Computed values

At the MN12-SX level, Ag2 Cl6 Pb1 Sr1 (space group R-3) (+0.75% strain applied along the [1-100] axis) (remark: doubtful: the k-points may have missed a band edge, or a crossing of bands) shows a calculated band gap E_g of 4.59 eV.

According to DFT (r2SCAN), Au1 V1 (space group P4/nmm) has a crystal density of 13.29 g/cm³, an average nearest-neighbor distance of 2.669 Å, a unit-cell parameter a of 3.195 Å, a length of lattice vector c of 6.069 Å and an avg. NN distance at the V site (14 neighbors) of 2.871 Å.

According to rVV10, Hf2 S1 Se5 V1 (space group P3m1) has an atomic volume of 23.7 Å3/atom.

At the DFT (r2SCAN) level, Co3 Ni5 (space group P2/m) shows a unit-cell parameter a of 4.906 Å, a length of lattice vector b of 3.522 Å, a length of lattice vector c of 5.411 Å, a crystal density of 9.212 g/cm³, an average nearest-neighbor distance of 2.440 Å and a β angle of the conventional unit cell of 114.9 °.

According to DFT (PBEsol), Ag3 Nb1 S3 Se1 (space group R3m) has a hole eff. mass (directional harmonic avg.) of 0.676 mₑ, a VRH shear modulus G of 14.20 GPa, a Hill Young's modulus E_H of 36.62 GPa, an elastic stiffness coefficient c11 of 48.29 GPa and an elastic stiffness coefficient c12 of 18.00 GPa.

According to PET-OMat-S (machine-learned potential), Cu1 Rh2 Ti1 (space group P4/mmm) has an atomic volume of 13.8 Å3/atom.

According to TASK, Ba3HfSnPbO9 (space group P3m1) (remark: doubtful) has a hole eff. mass (directional harmonic avg.) of 1.227 mₑ.

According to DFT (LDA), Na1 S2 Y1 (space group P2/m) has an atomic volume of 22.3 Å3/atom. In the lab, Na1 S2 Y1 (R-3m) shows a volume of 22.49 Å³/atom (302 K, diffraction).

According to hybrid DFT (HSE06), Cu3 Li1 (space group Pm-3m) (+2.4% [110]/[001] shear strain) has a lowest zone-center optical phonon frequency (negative if imaginary) of 156.5 cm-1.

According to DFT (PBEsol), Hf1 O6 Sc2 Sr1 (space group P-3m1) has a VRH shear modulus G of 51.14 GPa, a Hill Young's modulus E_H of 137.9 GPa, an elastic stiffness coefficient c11 of 210.4 GPa, an elastic stiffness coefficient c12 of 109.6 GPa and an elastic stiffness coefficient c13 of 118.4 GPa.

According to AM05+U, Hf2NiS4 (space group Cm) (remark: doubtful: the gap is so narrow that the bands may be inverted) has a hole eff. mass (directional harmonic avg.) of 0.334 mₑ.

According to DFT (PBEsol), Cu2 Hf1 S3 (space group P2_1/m) has an atomic volume of 18.3 Å3/atom.